Calculated properties

- VRuO<sub>4</sub> (space group Cmmm, #65), (001) in-plane biaxial strain of -0.5%: PBEsol+U volume 10.0 Å³ per atom
- InAlO3 (space group P63/mmc): LDA computed band gap 2.26 eV
- SnS<sub>2</sub> (space group Fd-3m, #227), under uniaxial strain of +1% in the [110] direction: revTPSS computed smallest direct gap 1.350 eV [expt.: unstrained SnS2 (CdI2 type (C6), P-3m1): smallest direct gap = 2.88 eV (direct transition, optical absorption)]
- LuLaO<sub>3</sub> (space group P-3m1, #164): PBE (remark: doubtful: it includes the strain energy of another functional's geometry) formation energy -3.32 eV per atom
- Zn<sub>5</sub>PbS<sub>3</sub>Se<sub>3</sub> (space group P3m1, #156): PBE formation energy -0.65 eV per atom
- MoCrNi2 (space group P4/mmm), -2.4% biaxial strain in the (001) plane: PET-MAD-S 1.6 (machine-learned potential) volume 11.5 Å³ per atom
- CdThSe<sub>3</sub> (space group Cmcm, #63): PBEsol mean electron effective mass 0.20 electron masses
- SnSi<sub>2</sub> (space group Fm-3m, #225), external pressure of 3 GPa: r2SCAN (remark: doubtful: it includes the strain energy of another functional's geometry) enthalpy relative to the Imma structure 745.9 meV/atom
- La<sub>2</sub>SSe<sub>2</sub> (space group P-6m2, #187), (10-10) in-plane biaxial strain of -0.5%: LDA volume 32.9 Å³ per atom
- RuWTa<sub>2</sub> (space group P4/mmm, #123), under uniaxial strain of +3% in the [110] direction: PBEsol lattice constant a 3.201 Å, lattice constant c 6.323 Å, density 16.59 g/cm³, mean distance to the nearest neighbour 2.719 Å, shortest distance from Ta to its first shell of neighbours 2.718 Å, longest distance from Ta to its first shell of neighbours 2.803 Å
- ε-TaN (space group P-62m, #189), (0001) in-plane biaxial strain of -1%: PBEsol lattice constant a 5.132 Å, lattice constant c 2.912 Å, density 14.62 g/cm³, mean distance to the nearest neighbour 2.066 Å, shortest distance from N to its first shell of neighbours 2.026 Å, longest distance from N to its first shell of neighbours 2.146 Å [expt.: unstrained TaN (ε, hexagonal, P-62m): a = 5.191, c = 2.906 Å, density = 14.3 g/cm³]
- ferroelectric TaLiO<sub>3</sub> (space group R3c, #161), +2.25% equibiaxial strain in (0001), other strain components zero: PBEsol lowest optical phonon at the zone centre (negative if imaginary) 131.9 cm⁻¹
- CaHBr, sheet: PBE0@PBE ionization potential 7.74 eV
- V<sub>2</sub>STe<sub>2</sub> (space group P-6m2, #187), ISPIN = 1: optB86b-vdW computed band gap 0.00 eV
- AlPO4 (space group I-4): PBE+D3(BJ) mean electron effective mass 0.54 electron masses
- wurtzite GaP, under uniaxial strain of +2.4% in the [11-20] direction: rVV10 volume 21.4 Å³ per atom [expt.: unstrained GaP (F-43m): volume = 20.24 Å³/atom (diffraction)]